| formula | symmetry | system | theory | result | experimental value |
|---|---|---|---|---|---|
| Bi2Mg2Ca | #164 | -0.5% biaxial strain in the (0001) plane | r²SCAN | hole effective mass mh* harmonically averaged over directions 0.172 m0; elastic strain energy 0.453 meV per atom; average in-plane stress (tensile positive) -0.469 GPa | unstrained Bi2Mg2Ca (P-3m1): hole mass = 0.46 m_e (single crystal, density-of-states mass from room-temperature Seebeck and Hall data) |
| AlIn4Sb5 | #160 | - | PBE | V/N 35.2 Å3/atom | - |